Simulation summary

Q: What does WC give for Bi2MnAlO6 (space group #123)?
A: The net spin moment is 0.4 μB/atom.

Q: What does HSE06 give for Na2AgTlF6 (space group #146) ((11-20) plane strained biaxially by -2%)?
A: The lattice strain Δd/d0 of the (11-20) planes is 2.062 %.

Q: What does LDA give for Cu3Te6BrCl2 (space group #1)?
A: The D(E) averaged from about 0.4 eV below to about 0.4 eV above EF is 0.285 states/eV per atom.

Q: What does PBEsol give for Ga4Y3N7 (space group #160)?
A: The volume per atom is 14 A^3/atom.

Task: estimate the r2SCAN+D3(BJ) result for fcc argon (space group #225) (pressure: 4 GPa) (remark: doubtful).
Answer: volume per atom 26 A^3/atom

Q: What does HSE06 give for L12 PtCu3 ((110) plane strained biaxially by +2%)?
A: The volume per atom is 13 A^3/atom.

Task: estimate the PBEsol result for Ni2MnSb (space group #221).
Answer: net spin moment 1.1 μB/atom
When Ni2MnSb (L2_1, Fm-3m) is measured, the saturation moment per atom is 0.88 μB.

Task: estimate the r2SCAN+D3(BJ) result for NaTaI6 (space group C2/m) (-1% biaxial strain in the (010) plane).
Answer: volume per atom 38 A^3/atom

Task: estimate the HISS result for ludlockite PbFe4As10O22 ((001) plane strained biaxially by +1%) (remark: not the ground state).
Answer: largest local magnetic moment (spin contribution) 4.273 Bohr magnetons

Task: estimate the r2SCAN result for Ir2PtNi (space group #25).
Answer: volume per atom 14 A^3/atom

Task: estimate the r2SCAN result for Cs2HgSe2 (space group #12) ((001) plane strained biaxially by -1.2%) (remark: doubtful).
Answer: conduction-band effective mass 0.41 mₑ

Task: estimate the PBEsol result for VAu2 (space group Cmcm) (+1.2% biaxial strain in the (010) plane).
Answer: net spin moment 0.0 μB/atom

Q: What does OFR2 give for RuCoNi2 (space group #44) (uniaxial strain ∥ [001]: +1.5%)?
A: The net spin moment is 0.9 μB/atom.

Q: What does PBEsol+D3(BJ)-ATM give for CaOF (space group #12) ((001) plane strained biaxially by +3.6%)?
A: The elastic strain energy is 13.92 meV/atom and the avg. in-plane stress (+ = tension) is 4.689 GPa.

Task: estimate the PBEsol result for Rb2SI4 (space group #139) (remark: without LO-TO splitting).
Answer: maximum zone-center phonon frequency (no LO-TO splitting) 212 cm-1

Q: What does revTPSS give for RbGeO (space group I4/mmm)?
A: The D(E) averaged from about 0.2 eV below to about 0.2 eV above EF is 0.179 states/eV per atom.

Task: estimate the r2SCAN result for Sr4CaO5 (space group #87).
Answer: θD^el 473.8 K

Task: estimate the PBEsol result for Tl2MnGeTe4 (space group #121).
Answer: G_VRH 13.17 GPa, VRH-averaged elastic modulus E 33.65 GPa, largest local magnetic moment (spin contribution) 4.171 Bohr magnetons, Poisson's ratio (Voigt–Reuss–Hill average) 0.278, longitudinal wave velocity of the polycrystalline aggregate 2.405 km s⁻¹ and transverse wave speed cT in a polycrystalline solid 1.334 km s⁻¹

Q: What does rev-vdW-DF2 give for MoTaS4 (space group #187)?
A: The D(E) averaged from about 0.2 eV below to about 0.2 eV above EF is 0.409 states/eV per atom.

Q: What does rVV10 give for CdGeTe (space group #156) (remark: without LO-TO splitting)?
A: The maximum zone-center phonon frequency (no LO-TO splitting) is 133 cm-1.

Q: What does r2SCAN give for Rb2PbHfSe4 (space group #1)?
A: The crystallographic density Dx is 5.949 g/cm3, the mean nearest-neighbour distance is 2.889 Å, the cell parameter a is 8.343 Å, the unit-cell parameter b is 9.230 Å and the c-axis length is 11.30 Å.

Task: estimate the Stillinger-Weber (force field) result for CdHgZn2S4 (space group #121).
Answer: lowest optical phonon frequency at Γ (imaginary shown as negative) 98.73 cm-1

Q: What does PBEsol give for neodymium cuprate (space group #139)?
A: The cell parameter a is 3.892 Å, the c-axis length is 11.75 Å, the crystallographic density Dx is 7.765 g/cm3 and the mean nearest-neighbour distance is 2.146 Å.
In the lab, it shows a = 3.945, c = 12.171 Å (diffraction) and a density of 7.3 g/cm³ (tetragonal).

Task: estimate the SevenNet-0 (machine-learned potential) result for Cu2CdSiS2Te2 (space group #5).
Answer: incompressibility 54 GPa

Q: What does HSE06 give for BaCu2Se2 (space group #62)?
A: The onset of the high-absorption region (α ≥ 10/μm) is 2.816 eV, the R at 589 nm is 25.97 %, the real part of the complex refractive index at 589 nm is 3.072, the optical extinction coefficient at a wavelength of 589 nm is 0.136, the real part of the complex refractive index at 193 nm is 2.072 and the optical extinction coefficient at a wavelength of 193 nm is 1.442.

Q: What does HSE06 give for CaAs (space group #189) (uniaxial strain ∥ [0001]: +1%)?
A: The calculated Eg is 0.3 eV.

Task: estimate the r2SCAN result for AcCd2BiO6 (space group #146) ((0001) plane strained biaxially by -3.6%).
Answer: volume per atom 15 A^3/atom

Task: estimate the PBEsol result for Pt5Au (space group P4/mmm).
Answer: D(E) averaged from about 0.2 eV below to about 0.2 eV above EF 1.450 states/eV per atom

Q: What does HSEsol give for Zn5CrNi2O8 (space group #123)?
A: The net spin moment is 0.5 μB/atom.

Q: What does r2SCAN give for Mg2GaVO6 (space group #146) (using the Mg2InVO6 cell parameters)?
A: The conduction-band effective mass is 1.31 mₑ.

Task: estimate the PET-MAD-S 1.6 (machine-learned potential) result for BiSbTe (space group #62).
Answer: G_VRH 12.66 GPa, VRH-averaged elastic modulus E 31.81 GPa, Poisson's ratio (Voigt–Reuss–Hill average) 0.256, longitudinal wave velocity of the polycrystalline aggregate 2.286 km s⁻¹, transverse wave speed cT in a polycrystalline solid 1.309 km s⁻¹ and θD^el 133.2 K

Q: What does HSE06+D3 give for Ga3AlSe3S (space group #156) (+1.5% (0001) biaxial strain, out-of-plane dimension fixed)?
A: The calculated Eg^dir is 1.917 eV, the elastic strain energy is 4.070 meV/atom and the avg. in-plane stress (+ = tension) is 1.804 GPa.